First-principles data

Gd$_2$AsCl$_2$ (P-3m1) | r2SCAN+rVV10 | theoretical band gap: 0.00 eV
wolframite indium orthotantalate | HSE06 hybrid DFT | theoretical E$_g$^dir: 5.53 eV | theoretical band gap with SOC: 5.33 eV | density ρ: 8.25 g/cm3 | E$_{compound}$ − E$_{competing}$ phases: -54 meV/atom
barium carbonate (R3m) | DFT (PBE) | V/N: 15.7 Å3/atom [experimental value: BaCO3 (Pnma): volume = 15.19 Å³/atom (diffraction)]
matlockite-type barium fluoride chloride (P4/nmm) | r2SCAN0 | magnetization M: 0.00 μB per atom
manganese molybdenum bromide MnMoBr$_6$ (P312) | r2SCAN+U+rVV10 | maximum on-site magnetic moment: 4.32 μ_B | saturation magnetisation μ_0M_s: 0.37 T | unsigned degree of spin polarisation at E$_F$: 100 % | ferromagnetic stabilization energy relative to the lowest competing magnetic order: 26 meV per magnetic atom
LiBaInP2 (C2/c) | DFT (PBE) | V/N: 25.2 Å3/atom
YGeI (P-3m1) | r2SCAN+rVV10 | V/N: 29.4 Å3/atom
SrNiZn (C2/m) | r2SCAN meta-GGA | density ρ: 5.45 g/cm3 | cohesive energy E$_c$: 2.78 eV atom⁻¹ | total density of states (TDOS) at E$_F$: 0.61 per eV per atom
plutonium vanadium oxide Pu$_2$VO$_6$ (P4/nmm) | r2SCAN meta-GGA | formation energy per atom: -3.17 eV atom⁻¹
potassium calcium triiodide (Cmcm) | HSE06 hybrid DFT | theoretical E$_g$^dir: 4.77 eV
copper beryllium titanium sulfide Cu$_2$BeTiS$_4$ (P-42m) | DD-r2SCANH with spin-orbit coupling | minimum direct energy gap less the fundamental gap with the dielectric-dependent hybrid DD-r²SCANH: 0.53 eV
MnFeSi (Pnma), no spin | r2SCAN meta-GGA | density ρ: 7.05 g/cm3 | cohesive energy E$_c$: 4.06 eV atom⁻¹ | total density of states (TDOS) at E$_F$: 1.51 per eV per atom